Simulation summary

## Cs₂PtCl₂Br₂ in Pmm2
r2SCAN0 results
volume: 39.7 Å³ per atom

## BaLaCuS₃ in Pnma, As on the S site (As_S) (site 1 of 3), 1 in every 24 substituted
r2SCAN meta-GGA results
lattice constant a: 11.41 Å
lattice constant b: 4.247 Å
lattice constant c: 11.85 Å
mean distance from the doped site to its nearest neighbour: 2.433 Å
change in volume per atom: 0.647 %

## Zr₄CO in Pnc2, neutral Zr vacancy (V_Zr) (next to 2 C and 1 O), 24-atom supercell, elemental reference states
AM05 results
remark: doubtful: it includes the strain energy of another functional's geometry
formation energy: 4.34 eV

## Sn2GeSi in I212121, Sb substituting for Si, 12.5% Sb
HSE06 hybrid DFT results
calculated gap between filled and empty levels: 0.000 eV

## ordered TaTe₂.₅Se₁.₅ in Pm
MACE-MPA-0 (machine-learned potential) results
transverse speed of sound in a polycrystal: 1.789 km/s
elastic Debye temperature: 195.7 K

## LuMoO₄Cl in P-1
HSE06 hybrid DFT results
lattice constant a: 5.922 Å
lattice constant b: 6.444 Å
lattice constant c: 6.896 Å
density: 5.190 g/cm³
mean distance to the nearest neighbour: 1.952 Å
shortest distance between two atoms: 1.733 Å
observed: a = 5.914, c = 6.814 Å (on the paper's own axes)

## Cs2Pb2STe2 in C2/m, (010) surface, 10.5 Å film
GAM results
remark: doubtful: it includes the strain energy of another functional's geometry
surface energy: 0.16 J/m²

## Mg5Zn in P4/mmm, neutral O interstitial, 54-atom cell
HSE06 hybrid DFT results
density of states within about 0.4 eV of the Fermi level: 0.337 states/eV per atom

## ScFe4Si2 in P42/mnm, neutral Fe-on-Si antisite, 28-atom cell, from the pure elements
MACE-MPA-0 (machine-learned potential) results
formation energy: 2.04 eV

## CoNi₂ in P-3m1, (0001) surface, t_film = 18.0 Å
rVV10 results
density of states within about 0.2 eV of the Fermi level: 1.239 states/eV per atom
spin polarisation near the Fermi level: -74.21 %
largest spin moment on one atom: 1.697 μB

## Ta4V3 in P6/mmm, neutral V-on-Ta antisite (14-fold site), 28-atom cell
HSE06 hybrid DFT results
density of states within about 0.4 eV of the Fermi level: 0.725 states/eV per atom

## Au₃Ag₂In₂ in C2/m, (100) surface, t_film = 5.9 Å
r2SCAN meta-GGA results
work function: 4.24 eV

## Au2HgSiSTe3 in Cm
r2SCAN meta-GGA results
formation energy: -0.13 eV per atom

## Hf₂PdCu in P4/mmm, (110) surface, t_film = 6.9 Å
DFT (PBEsol) results
work function: 4.02 eV

## CuHg₂InSe₄ in Cm, neutral In vacancy (V_In), 32-atom supercell, elemental reference states
r2SCAN+rVV10 results
formation energy: 2.83 eV

## HfZr₃O in R-3m, Cl on the O site (Cl_O), 1 in every 7 substituted
optPBE-vdW results
density of states within about 0.4 eV of the Fermi level: 0.849 states/eV per atom

## Ti₂W₂N₃ in I4/mmm
HSE06 hybrid DFT results
density of states within about 0.4 eV of the Fermi level: 0.271 states/eV per atom

## Pd₂Sn₄Sb in R-3m, neutral Sn antisite on the Sb site (Sn_Sb), 28-atom supercell, elemental reference states
PET-OMat-S (machine-learned potential) results
formation energy: -0.07 eV

## NaCdAs in Pnma, (001) surface, t_film = 12.0 Å
HSE06 hybrid DFT results
calculated band gap: 0.48 eV

## Ta₂MnSe₄ in P-1, neutral Se vacancy (V_Se) (4-fold site), 28 atoms per supercell
r2SCAN meta-GGA results
density of states within about 0.4 eV of the Fermi level: 0.308 states/eV per atom
spin polarisation near the Fermi level: -7.54 %
net spin moment of the cell: 0.192 μB
largest spin moment on one atom: 4.186 μB

## In₇GaTe₂Se₆ in P3m1, neutral In vacancy (V_In) (site 6 of 7), 48-atom supercell, elemental reference states
r2SCAN+D3(BJ) results
formation energy: 2.82 eV

## CsAlTe2 in C2/c
DFT-LDA results
mean electron effective mass: 0.69 electron masses

## Ti4CO5 in C2/m, (100) surface, 12.2 Å film
HSE06 hybrid DFT results
remark: doubtful: it includes the strain energy of another functional's geometry
surface energy: 0.68 J/m²

## Fr2NaLi3P2 in Pm
DFT (PBEsol) results
bulk modulus: 18 GPa